Computed values

Formula, Symmetry, Functional, Result, observed
Cr5Ir6Al, #71, DFT (r2SCAN), formation enthalpy -0.35 eV/atom, -
Ca2Co2Ni15, R-3m, DFT (r2SCAN), nearest-neighbour Co–Co distance 2.22 angstrom; nearest-neighbour Ni–Ni distance 2.35 angstrom; nearest-neighbour Ca–Ni distance 2.93 angstrom, -
Na2LiCrCl6, R3, r²SCAN+U, magnitude of the Cr quadrupole coupling constant 0.250 MHz; highest Cr NQR frequency 0.125 MHz, -
CrIr2, #62, DFT (r2SCAN), abs(m_spin) on Cr (SOC) 2.06 μ_B, -
Hf2TiNi3PdAs4, #6, DFT (r2SCAN), formation enthalpy -0.79 eV/atom, -
Yb2Si5N8, #9, DFT (r2SCAN), m_e* along [10−1] 0.62 m₀; electron effective mass along the b axis 0.67 m₀; conduction-band effective mass at 24° from [101] 0.70 m₀, -
CH3LaO7S, #78, r²SCAN+rVV10, volume per atom 10.9 A^3/atom, "volume 11.14 Å³/atom (293 K, diffraction)"
BaMg2ZnGa, #107, DFT (r2SCAN), spectral width of the indefinite-permittivity range 0.00 eV; average interband ε₂ between 800 and 2500 nm 28, -
CaRh12B6, #166, DFT (r2SCAN), nearest-neighbour Rh–B distance 2.19 angstrom; nearest-neighbour Ca–Rh distance 3.30 angstrom, -
nickel ultraphosphate (NiP4O11), #2, r²SCAN+U, avg. Bader vol. (Ni) 8.9 Å3; avg. Bader vol. (P) 2.9 Å3; avg. Bader vol. (O) 15.9 Å3, -
ordered Sn0.25Ge0.75I2, #166, r²SCAN+rVV10, avg. Bader vol. (Sn) 24.2 Å3; avg. Bader vol. (Ge) 19.5 Å3; avg. Bader vol. (I) 45.1 Å3, -
Pd8SbP2, #12, DFT (r2SCAN), mean Bader effective charge Q_B of Pd -0.09 e; mean Bader effective charge Q_B of Sb 0.55 e; mean Bader effective charge Q_B of P 0.08 e, -